Task: estimate the PBEsol result for CdS2Zn (P3m1).
Answer: elastic stiffness constant C33 127.5 GPa, elastic stiffness constant C44 20.03 GPa, Poisson's ratio (Voigt–Reuss–Hill average) 0.345, longitudinal wave speed cL in a polycrystal 4.641 km s⁻¹, polycrystalline transverse sound velocity 2.260 km s⁻¹ and Debye temperature derived from elastic moduli 270.1 K

Q: What does r2SCAN give for CNbW (R3m)?
A: The ΔHf is -0.25 eV per atom.

Task: estimate the PBEsol result for Mo3Ta (Cmmm).
Answer: intrinsic resistivity at 300 K 5.2 μΩ-cm

Q: What does PBE+D3(BJ) give for rocksalt OSr?
A: The atomic volume is 17.4 Å3/atom.
Experiment gives it a volume of 17.01 Å³/atom (diffraction).

Task: estimate the optB88-vdW result for GaN3Sc2 (I4/mmm).
Answer: calculated band gap Eg 0.51 eV

Q: What does PBEsol give for AgAlO2 (P63/mmc) (at 2 GPa)?
A: The relative volume variation is -1.155 %.

Q: What does PBEsol give for CdHgSe2 (P3m1) (remark: without LO-TO splitting)?
A: The highest optical phonon frequency at Γ is 181 cm⁻¹.

Q: What does PBEsol give for fluorite CdF2 (Fm-3m) (+2.25% biaxial strain in the (001) plane)?
A: The lowest zone-centre optic mode frequency (negative when imaginary) is 194.2 cm⁻¹.

Q: What does r2SCAN give for AgCuSn (F-43m)?
A: The atomic volume is 19.1 Å3/atom.

Q: What does PBEsol give for In2AlN3 (I-4m2)?
A: The lattice parameter along the a axis is 3.371 angstrom, the lattice parameter c is 14.39 angstrom, the density is 6.063 g/cm^3, the ⟨dNN⟩ is 2.037 angstrom, the d_min(N–first shell) is 1.935 angstrom and the d_max from N to its first coordination shell is 2.149 angstrom.

Task: estimate the PBEsol result for SnGeO4 (I-4m2) (-4.5% biaxial strain in the (100) plane, other dimensions held).
Answer: ⟨dNN⟩ 1.872 angstrom, d_min(Ge–first shell) 1.823 angstrom and d_max from Ge to its first coordination shell 1.953 angstrom

Task: estimate the LDA result for CaO4W (I41/a).
Answer: atomic volume 12.2 Å3/atom
Experimentally, CaO4W (I41/a) has a volume of 13.02 Å³/atom (298 K, diffraction).

Q: What does PBEsol give for C2GeSi (P-4m2) (-2% biaxial strain in the (100) plane)?
A: The lattice parameter c is 4.363 angstrom, the density is 4.829 g/cm^3, the ⟨dNN⟩ is 1.889 angstrom, the d_min(Ge–first shell) is 1.937 angstrom, the d_max from Ge to its first coordination shell is 1.953 angstrom and the strain perpendicular to the (100) plane is 0.751 %.

Task: estimate the PBEsol result for BGaPSb (P3m1).
Answer: elastic stiffness constant C13 26.72 GPa, elastic stiffness constant C33 236.6 GPa, elastic stiffness constant C44 47.68 GPa, Poisson's ratio (Voigt–Reuss–Hill average) 0.212, empirically predicted hardness HV 9.888 GPa and longitudinal wave speed cL in a polycrystal 5.919 km s⁻¹

Task: estimate the PBEsol result for cubic AlAs (at 3 GPa).
Answer: atomic volume 22.1 Å3/atom
Measurements on AlAs (F-43m) at ambient pressure find a volume of 22.67 Å³/atom (diffraction).

Q: What does PET-OMAD-S (machine-learned potential) give for tetragonal rutile O2Sn (at 1.5 GPa)?
A: The elastic stiffness constant C11 is 189.6 GPa, the elastic stiffness constant C12 is 202.7 GPa, the elastic stiffness constant C13 is 143.6 GPa, the elastic stiffness constant C33 is 396.7 GPa and the elastic stiffness constant C44 is 88.59 GPa.
Experiment gives O2Sn (P42/mnm) at ambient pressure a C11 of 262 GPa (single crystal, ultrasonic pulse superposition) and a C44 of 103.1 GPa (single crystal, 300 K). Experiment gives O2Sn (cassiterite (rutile structure), P42/mnm) at ambient pressure a C12 of 177.2 GPa (298 K), a C13 of 155.5 GPa (298 K) and a C33 of 449.6 GPa (298 K).